DFT results

D022 NbPd3 (+2.4% (100) biaxial strain) was studied in PET-OMat-S (machine-learned potential), where its mean atomic volume equals 15.9 A^3/atom. In experiments on unstrained NbPd3 (I4/mmm), the volume is 14.90 Å³/atom (diffraction).

Li6NbAsO8 [P2] was studied in SevenNet-l3i5 (machine-learned potential), where its mean atomic volume equals 9.3 A^3/atom.

SnSSe [P21/m] was studied in PBE+D3(BJ), where its computed energy gap equals 0.61 eV. When SnSSe (alloy, P-3m1) is measured, the band gap is 1.59 eV (nanostructure, diffuse reflectance).

Ge1 O8 Si1 Sn2 [Cmmm] (uniaxially strained by -1% along [010]) was studied in GGA-PBEsol, where its cell length a equals 6.356 Å, its b-axis length equals 6.426 Å, its c-axis lattice parameter equals 6.038 Å, its density equals 6.277 g/cm^3, its average nearest-neighbor distance ⟨dNN⟩ equals 1.862 Å and its distance from silicon to the closest atom in its first coordination shell equals 1.783 Å.